DFT results

| Formula | Space group | System | Functional | Remark | Result | expt. |
|---|---|---|---|---|---|---|
| rhombohedral CrFeO$_3$ | R3c, no. 161 | (0001) plane strained biaxially by -1% | PBE | - | lattice constant a 4.967 Å; cell parameter along the c axis 13.75 Å; mass density 5.285 g/cc; mean nearest-neighbor separation 1.940 Å; distance from iron to the closest atom in its first coordination shell 1.941 Å; maximum first-shell bond length around iron 2.143 Å | unstrained CrFeO3 (R-3c): density = 5 g/cm³ |
| GaAlB2N4 | Pmm2 | - | rev-vdW-DF2 | - | lattice constant a 2.933 Å; unit-cell parameter b 5.495 Å; cell parameter along the c axis 5.073 Å; mass density 3.540 g/cc; mean nearest-neighbor separation 1.685 Å | - |
| orthorhombic GeSi$_2$C$_2$Sn | Imm2, no. 44 | - | PBEsol | - | lattice constant a 3.110 Å; unit-cell parameter b 11.40 Å; cell parameter along the c axis 4.981 Å; mass density 5.106 g/cc; mean nearest-neighbor separation 2.043 Å | - |
| hexagonal ordered W$_{0.5}$Mo$_{0.5}$N | P-6m2, no. 187 | P-6m2 atomic arrangement with 25% mixed pairs | r2SCAN | - | lattice constant a 2.860 Å; cell parameter along the c axis 5.765 Å; mass density 12.52 g/cc; mean nearest-neighbor separation 2.174 Å | - |
| rhombohedral BiSb$_3$Te$_6$ | R3m, no. 160 | +1% [1-100] uniaxial strain | PBE+D3(BJ) | - | lattice constant a 4.330 Å; cell parameter along the c axis 59.69 Å; mass density 6.932 g/cc; mean nearest-neighbor separation 3.050 Å; distance from bismuth to the closest atom in its first coordination shell 3.061 Å; maximum first-shell bond length around bismuth 3.234 Å | - |
| orthorhombic Mn$_2$FeB$_2$O$_6$ | Pnnm, no. 58 | - | PBE+U | - | lattice constant a 4.671 Å; unit-cell parameter b 5.682 Å; cell parameter along the c axis 8.864 Å | - |
| Pb4SSe3 | Imma | - | PBEsol | - | lattice constant a 6.006 Å; unit-cell parameter b 6.006 Å; cell parameter along the c axis 24.35 Å; mass density 8.302 g/cc; mean nearest-neighbor separation 2.985 Å | - |
| orthorhombic Nb$_2$WRuO$_8$ | Cmm2, no. 35 | - | PBE | - | lattice constant a 6.903 Å; unit-cell parameter b 6.956 Å; cell parameter along the c axis 5.756 Å; mass density 7.194 g/cc; mean nearest-neighbor separation 1.999 Å; distance from ruthenium to the closest atom in its first coordination shell 1.988 Å | - |
| orthorhombic ordered In$_{0.5}$Al$_{0.5}$Sb | Pmn2$_1$, no. 31 | (100) plane strained biaxially by +1.5% | PBEsol | - | lattice constant a 4.429 Å; unit-cell parameter b 7.848 Å; cell parameter along the c axis 7.461 Å; mass density 4.934 g/cc; mean nearest-neighbor separation 2.719 Å; distance from indium to the closest atom in its first coordination shell 2.806 Å | - |
| rhombohedral Zn$_3$GaAlO$_6$ | R3m, no. 160 | -1.5% [0001] uniaxial strain | PBEsol | - | lattice constant a 3.170 Å; cell parameter along the c axis 40.94 Å; mass density 5.437 g/cc; mean nearest-neighbor separation 1.937 Å; distance from oxygen to the closest atom in its first coordination shell 1.830 Å; maximum first-shell bond length around oxygen 2.032 Å | - |
| monoclinic Mn$_2$Fe$_2$Co | Cm, no. 8 | (001) plane strained biaxially by +2.4% | PBEsol | doubtful | lattice constant a 8.261 Å; unit-cell parameter b 2.473 Å; cell parameter along the c axis 5.969 Å; mass density 8.889 g/cc; mean nearest-neighbor separation 2.423 Å; distance from iron to the closest atom in its first coordination shell 2.417 Å | - |
| orthorhombic Ni$_3$B | Pnma, no. 62 | at p = 6 GPa | r2SCAN | - | lattice constant a 5.116 Å; unit-cell parameter b 6.505 Å; cell parameter along the c axis 4.305 Å; mass density 8.665 g/cc; mean nearest-neighbor separation 1.997 Å; distance from nickel to the closest atom in its first coordination shell 1.997 Å | Ni3B (Pnma): a = 5.222, b = 6.617, c = 4.392 Å (293 K, diffraction, on the paper's own axes); Ni3B (Pnma) at ambient pressure: density = 8.19 g/cm³ (X-ray) |
| orthorhombic SnWO$_5$ | Pmm2, no. 25 | - | PBE | - | lattice constant a 3.845 Å; unit-cell parameter b 7.754 Å; cell parameter along the c axis 6.273 Å; mass density 6.794 g/cc; mean nearest-neighbor separation 1.885 Å | - |
| cubic ScN | - | - | PBEsol | - | lattice constant a 4.473 Å; mass density 4.377 g/cc; mean nearest-neighbor separation 2.236 Å | a = 4.505 Å (NaCl type), density = 4.21 g/cm³ (B1) |
| SnGeS4 | P2/m | - | PBE+D3(BJ) | - | lattice constant a 5.767 Å; unit-cell parameter b 3.538 Å; cell parameter along the c axis 6.151 Å; mass density 4.228 g/cc; mean nearest-neighbor separation 2.463 Å; β angle of the conventional unit cell 90.14 degrees | - |
| tetragonal AlInMnNi | P4/mmm, no. 123 | (001) plane strained biaxially by +3% | PBE | - | lattice constant a 3.014 Å; cell parameter along the c axis 13.18 Å; mass density 7.088 g/cc; mean nearest-neighbor separation 2.638 Å; distance from manganese to the closest atom in its first coordination shell 2.645 Å; maximum first-shell bond length around manganese 3.014 Å | - |
| tetragonal Sr$_2$TiNbO$_6$ | P4/mmm, no. 123 | - | PBE | - | lattice constant a 4.005 Å; cell parameter along the c axis 8.002 Å; mass density 5.330 g/cc; mean nearest-neighbor separation 2.147 Å; distance from titanium to the closest atom in its first coordination shell 1.989 Å; maximum first-shell bond length around titanium 2.003 Å | - |
| triclinic Re$_2$O$_4$Cl$_5$ | P1, no. 1 | - | r2SCAN+rVV10 | - | lattice constant a 5.539 Å; unit-cell parameter b 5.926 Å; cell parameter along the c axis 7.726 Å; mass density 4.348 g/cc; mean nearest-neighbor separation 1.960 Å; distance from chlorine to the closest atom in its first coordination shell 2.195 Å | a = 5.78, b = 6.02 Å (crystal structure determination, on the paper's own axes) |
| hcp Ti | - | - | PBEsol | - | lattice constant a 2.902 Å; cell parameter along the c axis 4.586 Å; mass density 4.753 g/cc; mean nearest-neighbor separation 2.840 Å; min. NN distance for Ti 2.840 Å | a = 2.95, c = 4.68 Å (cph), density = 4.54 g/cm³ (α (hcp), 293 K) |
| orthorhombic SiO$_2$ | Fddd, no. 70 | - | PBEsol | - | lattice constant a 4.754 Å; unit-cell parameter b 9.536 Å; cell parameter along the c axis 14.85 Å; mass density 2.371 g/cc; mean nearest-neighbor separation 1.624 Å | SiO2 (amorphous): density = 2.27 g/cm³ (300 K) |
| Sc₈InGaAl₂N₁₂ | P1̄ | -3% equibiaxial strain in (001) | PBE | - | lattice constant a 6.128 Å; unit-cell parameter b 6.128 Å; cell parameter along the c axis 8.301 Å; mass density 5.066 g/cc; mean nearest-neighbor separation 2.152 Å; distance from gallium to the closest atom in its first coordination shell 2.137 Å | - |
| trigonal ZrSnS$_3$Se | P3m1, no. 156 | +0.75% [1-100] uniaxial strain | PBE+D3(BJ) | - | lattice constant a 3.698 Å; cell parameter along the c axis 11.61 Å; mass density 4.671 g/cc; mean nearest-neighbor separation 2.591 Å; distance from sulfur to the closest atom in its first coordination shell 2.551 Å; maximum first-shell bond length around sulfur 2.596 Å | - |
| NaO2 | P42/mnm | - | PBEsol | - | lattice constant a 4.073 Å; cell parameter along the c axis 4.648 Å; mass density 2.368 g/cc; mean nearest-neighbor separation 1.622 Å | NaO2 (cubic, Fm-3m): density = 2.2 g/cm³ (298 K) |
| orthorhombic HfNiGe$_2$ | Pmn2$_1$, no. 31 | -1.2% [001] uniaxial strain | PBEsol | - | lattice constant a 3.885 Å; unit-cell parameter b 5.993 Å; cell parameter along the c axis 5.336 Å; mass density 10.22 g/cc; mean nearest-neighbor separation 2.462 Å; distance from hafnium to the closest atom in its first coordination shell 2.651 Å | - |
| monoclinic Ta$_4$WTi$_2$C$_7$ | Cm, no. 8 | - | r2SCAN | - | lattice constant a 13.64 Å; unit-cell parameter b 3.122 Å; cell parameter along the c axis 7.644 Å; mass density 11.96 g/cc; mean nearest-neighbor separation 2.172 Å; β angle of the conventional unit cell 112.0 degrees | - |
| rhombohedral AlMoC$_2$ | R-3m, no. 166 | at p = 9 GPa | PBE | - | lattice constant a 2.959 Å; cell parameter along the c axis 15.27 Å; mass density 6.323 g/cc; mean nearest-neighbor separation 2.120 Å; average Al-site bond length (6 nearest neighbors) 2.110 Å | - |
| B32 LiAl | - | at p = 7.5 GPa | r2SCAN | - | lattice constant a 6.086 Å; mass density 1.999 g/cc; mean nearest-neighbor separation 2.635 Å; distance from aluminum to the closest atom in its first coordination shell 2.635 Å; maximum first-shell bond length around aluminum 2.635 Å; ΔV/V$_0$ -11.07 % | LiAl (δ, Fd-3m) at ambient pressure: a = 6.38 Å (precipitate in Al-Li alloys); LiAl (δ, cubic, Fd-3m) at ambient pressure: density = 1.725 g/cm³ |
| hexagonal AlN | P6$_3$/mmc, no. 194 | +0.75% [11-20] uniaxial strain | PBEsol | - | lattice constant a 2.840 Å; cell parameter along the c axis 4.860 Å; mass density 3.992 g/cc; mean nearest-neighbor separation 2.036 Å; distance from nitrogen to the closest atom in its first coordination shell 2.036 Å; maximum first-shell bond length around nitrogen 2.048 Å | unstrained AlN (point group 6mm, P63mc): density = 3.26 g/cm³ |
| monoclinic Li$_3$Cr$_2$FeO$_6$ | C2/m, no. 12 | - | PBE+U | - | lattice constant a 12.92 Å; unit-cell parameter b 2.970 Å; cell parameter along the c axis 5.948 Å; β angle of the conventional unit cell 103.8 degrees | - |
| monoclinic RhPtCo$_3$Al$_{10}$ | Pm, no. 6 | (001) plane strained biaxially by +0.75% | PBEsol | - | lattice constant a 5.019 Å; unit-cell parameter b 4.186 Å; cell parameter along the c axis 11.46 Å; mass density 5.248 g/cc; mean nearest-neighbor separation 2.443 Å; distance from cobalt to the closest atom in its first coordination shell 2.375 Å | - |
| trigonal ScGe$_2$SbTe$_5$ | P3m1, no. 156 | (0001) plane strained biaxially by -2% | rev-vdW-DF2 | - | lattice constant a 4.130 Å; cell parameter along the c axis 17.31 Å; mass density 6.167 g/cc; mean nearest-neighbor separation 2.908 Å; distance from scandium to the closest atom in its first coordination shell 2.871 Å; maximum first-shell bond length around scandium 2.991 Å | - |
| trigonal VSnS$_2$Se$_2$ | P3m1, no. 156 | (0001) plane strained biaxially by +2.25% | PBE+D3(BJ) | - | lattice constant a 3.612 Å; cell parameter along the c axis 11.57 Å; mass density 4.977 g/cc; mean nearest-neighbor separation 2.553 Å; distance from tin to the closest atom in its first coordination shell 2.565 Å; maximum first-shell bond length around tin 2.568 Å | - |